First-principles data

1. defect chalcopyrite CdGa2Se4, point defect Ga_Cd^{0}, referenced to the elemental phases, 35 atoms per supercell, biaxial ε∥ = +3% in (001): DFT-r2SCAN (remark: doubtful: it includes the strain energy of another functional's geometry) defect formation enthalpy ΔHf 1.34 eV
2. cesium silver iodide (CsAg2I3) in Cmcm, No. 63, point defect Cs_i^{0}, 24 atoms per supercell: DFT-PBE calculated widest band gap in the vicinity of the Fermi level 2.204 eV, calculated HOMO-LUMO energy gap ΔEHL 0.000 eV
3. O4SiSn in Cmmm, No. 65, point defect N_O (3-fold site), 1 in every 16 substituted: DFT-r2SCAN (remark: doubtful: it includes the strain energy of another functional's geometry) substitutional energy 4.62 eV
4. lead aluminum tin oxide (PbAl2SnO6) in R3, No. 146, point defect V_Al^{0} (site 2 of 2), 40-site supercell, all Δμ = 0 relative to the elemental phases: DFT-r2SCAN defect formation enthalpy ΔHf 7.84 eV
5. SC16 AsGa: Tersoff (force field) cell volume per atom 20.5 Å3/atom [lab value: AsGa (F-43m): volume 22.59 Å³/atom (diffraction)]
6. lithium tin arsenide (LiSn2As2) in R-3m, No. 166, (11-20) facet, thickness t = 4.0 Å: DFT-PBEsol density of states N(E) averaged over approximately EF ± 0.2 eV 0.276 states/eV per atom
7. AsIn3PSb(100) slab in Imm2, No. 44, thickness t = 4.4 Å: PET-OMat-S (machine-learned potential) surface energy per unit area 0.35 J/m2
8. Sb4Se3S3 in Cm: PET-OMAD-S (machine-learned potential) (remark: doubtful: it includes the strain energy of another functional's geometry) ΔH_mix relative to Sb2S3 (R-3m) and Sb2Se3 (R-3m) 6.129 meV/atom
9. Pt2CuAl in P4/mmm: DFT (LDA) a-axis length 3.925 Å, unit-cell parameter c 3.474 Å
10. beryllium zinc sulfide (BeZnS2) in R3m, No. 160, (11-20) facet, thickness t = 9.0 Å: DFT-PBEsol average distance from each atom to its closest neighbor 2.115 Å, distance between the top and bottom atomic planes of the slab 7.759 Å, separation of the closest pair of atoms 2.024 Å
11. hafnium aluminum germanide (Hf4AlGe) in I422, No. 97: DFT (LDA) density of states N(E) averaged over approximately EF ± 0.4 eV 0.697 states/eV per atom
12. NiAs-type CrSb(10-10) slab in P6_3/mmc, No. 194, thickness t = 10.4 Å: DFT-PBEsol density of states N(E) averaged over approximately EF ± 0.2 eV 0.435 states/eV per atom, spin polarization around the Fermi energy 51.52 %, highest spin magnetic moment among all atomic sites 3.222 μ_B
13. K2NO8I in I-4m2: MACE-MPA-0 (machine-learned potential) formation energy from the elements -0.66 eV atom⁻¹
14. Cd2FN in R-3m, No. 166, point defect V_Cd^{0}, 28 atoms per supercell: DFT-PBEsol (remark: doubtful) density of states N(E) averaged over approximately EF ± 0.4 eV 0.245 states/eV per atom
15. indium aluminum gallium oxide (InAlGa2O6) in R3, No. 146: SevenNet-0 (machine-learned potential) formation energy from the elements -2.05 eV atom⁻¹
16. Al2AsSb in Pmn2_1, No. 31, point defect Si_As, 1 in every 8 substituted: DFT-PBEsol calculated widest band gap in the vicinity of the Fermi level 0.742 eV, calculated HOMO-LUMO energy gap ΔEHL 0.000 eV
17. ScOs2 in P63/mmc: PET-OMat-S (machine-learned potential) cell volume per atom 16.8 Å3/atom
18. Se3TeW2 in P3m1, No. 156, point defect As_Te, 1 in every 4 substituted: PBE+D3(BJ) calculated widest band gap in the vicinity of the Fermi level 0.711 eV, calculated HOMO-LUMO energy gap ΔEHL 0.000 eV
19. MgZnO2 in Pm: DFT-r2SCAN a-axis length 4.538 Å, unit-cell parameter b 3.232 Å, unit-cell parameter c 9.674 Å
20. O2Si in P2_13, No. 198, point defect V_O^{0} (site 2 of 2), 24-atom supercell, Si-rich conditions: DFT-PBE defect formation enthalpy ΔHf 1.02 eV
21. Ge3Si2Sn(11-20) slab in P3m1, No. 156, slab thickness 4.0 Å, H-passivated: DFT-HSE06 calculated direct band gap 2.738 eV
22. GeSi3W2 in Amm2, No. 38: PET-MAD-S 1.6 (machine-learned potential) lowest ω_opt(Γ) (< 0 if imaginary) 153.4 cm^-1
23. B1 CTi: DFT-PBEsol incompressibility 269 GPa [lab value: bulk modulus 240 GPa]
24. cuprite (Cu2O), (111) facet, thickness t = 4.9 Å: PBEsol+D3(BJ) EA 4.47 eV [lab value: Cu2O (cuprite, Pn-3m): electron affinity 3.1 eV (300 K, approximate value)]
25. GeO4Zr(010) slab in Cmmm, No. 65, thickness t = 6.7 Å: DFT-r2SCAN surface energy per unit area 1.01 J/m2
26. GeSb2Te4 in R3m, sheet, 1 layer: DFT (LDA) cleavage energy 0.42 J/m2
27. CdAl4 intermetallic in R-3m, No. 166, point defect V_Al^{0} (next to 9 Al and 3 Cd), 35 atoms per supercell: optB88-vdW (remark: doubtful) density of states N(E) averaged over approximately EF ± 0.4 eV 0.371 states/eV per atom
28. CoAg intermetallic in P-6m2, No. 187: PET-OMat-S (machine-learned potential) (remark: without LO-TO splitting) maximum zone-center phonon frequency (no LO-TO splitting) 213 cm^-1
29. O4SiTi(100) slab in Cmmm, No. 65, thickness t = 15.6 Å: DFT (LDA) surface energy per unit area 1.15 J/m2
30. molybdenum chromium germanide (MoCr2Ge6) in C222, No. 21, (001) facet, thickness t = 13.4 Å: DFT-PBE (remark: doubtful) surface energy per unit area 1.11 J/m2
31. Ni2Al5 intermetallic in C2/m, No. 12, (110) facet, thickness t = 10.6 Å: r²SCAN+rVV10 workfunction 4.19 eV
32. NaMoSO in R3m, (11-20) surface, 4.6 Å film: DFT-PBEsol density of states N(E) averaged over approximately EF ± 0.2 eV 0.467 states/eV per atom